Simulation summary

[Stillinger-Weber (force field)] Cd₂ZnTe₃ (Cm), -0.5% uniaxial deformation along [001]: average volume per atom = 31.9 Å3/atom
[DFT (r2SCAN)] TiPt₃Si₄ (Pm): average volume per atom = 15.3 Å3/atom
[PET-MAD-S 1.6 (machine-learned potential)] Zr4GeSb7 (Pm), +0.8% biaxial strain in the (001) plane: average volume per atom = 23.8 Å3/atom
[DFT (r2SCAN)] PdH (Fm-3m): average volume per atom = 8.7 Å3/atom; vs measured: volume = 8.52 Å³/atom (diffraction)
[non-SCC DFTB (tight binding)] 4H-silicon carbide, biaxial ε_∥ = -1.2%, (0001) plane: average volume per atom = 10.3 Å3/atom; vs measured: unstrained SiC (24-layer polytype, R3m): volume = 10.37 Å³/atom (diffraction)
[PET-OMAD-S (machine-learned potential)] YLuGaN₃ (P3m1): average volume per atom = 12.1 Å3/atom
[SevenNet-l3i5 (machine-learned potential)] Zn2FeSi (Fm-3m) (remark: not the ground state): average volume per atom = 14.2 Å3/atom
[GFN1-xTB (tight binding)] PdNi₃Si₄ (Pm), -1.2% uniaxial deformation along [001] (remark: doubtful: it relaxed to a cell whose proportions differ from the given one's by over 8%): average volume per atom = 14.3 Å3/atom
[DFT-PBEsol] Ga₅AlP₄As₂ (Cm), biaxial ε_∥ = -4.5%, (100) plane: average volume per atom = 19.9 Å3/atom
[MACE-MPA-0 (machine-learned potential)] W2GeSiO8 (Cmmm): average volume per atom = 10.5 Å3/atom
[DFT-PBE] TiO2(B) (C2/m): average volume per atom = 12.2 Å3/atom; vs measured: TiO2 (P42/mnm): volume = 10.41 Å³/atom (diffraction)
[RPBE+D3] C15b Laves phase MgCu₄Sn, external pressure of 8 GPa: average volume per atom = 13.4 Å3/atom
[DFT-PBE] HgSnSeTe (Ima2), external pressure of 3 GPa: average volume per atom = 26.5 Å3/atom
[MACE-MPA-0 (machine-learned potential)] YScFe₂O₆ (P3̄m1): average volume per atom = 12.5 Å3/atom
[PET-MAD-S 1.6 (machine-learned potential)] Hf₃NbC₂N₂ (Cm), -1.5% uniaxial deformation along [001]: average volume per atom = 11.7 Å3/atom
[DFT-PBE] TiCoSi (Pnma): average volume per atom = 13.0 Å3/atom